First-principles data

Mo₄W₂Nb (C2/m), -0.8% uniaxial strain along [001] by DFT-r2SCAN → cell length a 18.31 Å, lattice parameter b 4.505 Å, cell length c 2.730 Å, ρ 12.51 g/cm³, average nearest-neighbor distance 2.719 Å, shortest bond length from Mo to its first coordination sphere 2.712 Å
BiBa₄Te₂Br (I4/mmm) by DFT-PBEsol → c33 62.59 GPa, c44 9.62 GPa, ν_VRH 0.262, aggregate compressional wave velocity VP 3.014 km/s, transverse wave speed cT in a polycrystalline solid 1.711 km/s, Debye temperature (elastic) 163.6 K
Zn₃Hg₃S₄Se₂ (P3m1) by PET-OMat-S+D3(BJ) (machine-learned potential) → lowest ω_opt(Γ) (< 0 if imaginary) 14.90 cm⁻¹
SnNiAu₂ (R3m), +5.4% shear strain between [1-100] and [0001] by DFT-PBEsol → density of states N(E) averaged over approximately EF ± 0.2 eV 0.545 states/eV per atom, average Fermi velocity 6.236 10⁵ m/s, strain energy Es 2.639 meV per atom, τ_shear 0.942 GPa
C₆H₇N₃O₃ (P2₁/c), +1.6% biaxial strain in the (001) plane, other dimensions held by HSE06+D3(BJ) (remark: doubtful) → average electron effective mass 4.29 mₑ
BaSCl (C2/m) by DFT (LDA) (remark: without LO-TO splitting) → ω_max(Γ) 456 cm⁻¹
Al₈Cu₃Ru (C222), +2.4% biaxial strain in the (010) plane by DFT (LDA) → density of states N(E) averaged over approximately EF ± 0.4 eV 0.410 states/eV per atom
Fe₅Ge (P3̄m1), +1% biaxial strain in the (11-20) plane, other dimensions held by DFT-PBEsol → average nearest-neighbor distance 2.430 Å, shortest bond length from Fe to its first coordination sphere 2.419 Å, longest Fe–neighbour distance in the first coordination sphere 2.895 Å
AlCd₂AuTe₄ (I4̄2m) by DFT-HSE06 → theoretical lowest direct bandgap 1.269 eV, hole effective mass (harmonic mean over directions) 0.267 mₑ
CuAg (P4/mmm), +1% uniaxial strain along [100] by DFT-PBEsol → atomic volume 14.1 Å³/atom
selenium(VI) oxide (P4̄2₁c), at 6 GPa by rev-vdW-DF2 → atomic volume 12.4 Å³/atom [measured: SeO3 (P-421c) at ambient pressure: volume 15.32 Å³/atom (diffraction)]
Co₇Mo₃W₂Nb (R3m), -1.2% biaxial strain in the (0001) plane by DFT-r2SCAN → atomic volume 12.8 Å³/atom
vanadium hemicarbide (P3̄m1), on the lattice of Ta2C by AM05 → lowest ω_opt(Γ) (< 0 if imaginary) 166.9 cm⁻¹
O1-nickel(IV) oxide (P3̄m1), +3.38% shear strain between [11-20] and [1-100] by DFT (LDA) → theoretical VBM–CBM gap 0.81 eV
CrMn₂Te₆ (C2/m) by rev-vdW-DF2 → density of states N(E) averaged over approximately EF ± 0.2 eV 0.470 states/eV per atom, DOS spin polarization near EF 18.76 %, largest atomic spin magnetic moment 3.042 μB
Zn₂Co₂Ce₃ (C2/m) by DFT-PBEsol → theoretical VBM–CBM gap 0.00 eV
Pb3HgS4 (P-43m) by DFT-PBEsol (remark: doubtful: the gap is so narrow that the bands may be crossed or inverted) → theoretical lowest direct bandgap 1.261 eV
Ni₈W (I4/mmm) by MEAM (force field) → lowest ω_opt(Γ) (< 0 if imaginary) 159.8 cm⁻¹
PtCa₂O₄ (Cmmm) by DFT-r2SCAN → Debye temperature (elastic) 425.5 K
MnAu4Mg3 (I4/mmm) by DFT-PBEsol → density of states N(E) averaged over approximately EF ± 0.2 eV 0.342 states/eV per atom, DOS spin polarization near EF -13.62 %, largest atomic spin magnetic moment 3.812 μB
SnPt4S3Se7 (P3m1) by HSE06+D3(BJ) (remark: doubtful: it includes the strain energy of another functional's geometry) → enthalpy of formation -0.44 eV per atom
AlAu₆ (R3̄) by EAM (force field) (remark: doubtful: it relaxed to a cell whose proportions differ from the given one's by over 8%; without LO-TO splitting) → ω_max(Γ) 201 cm⁻¹
NaNCO (Cm), on the lattice of AgNCO by r2SCAN+rVV10 (remark: doubtful) → hole effective mass (harmonic mean over directions) 3.573 mₑ
In4SnSe8 (R3m), +3% uniaxial strain along [1-100] by DFT-r2SCAN → atomic volume 27.7 Å³/atom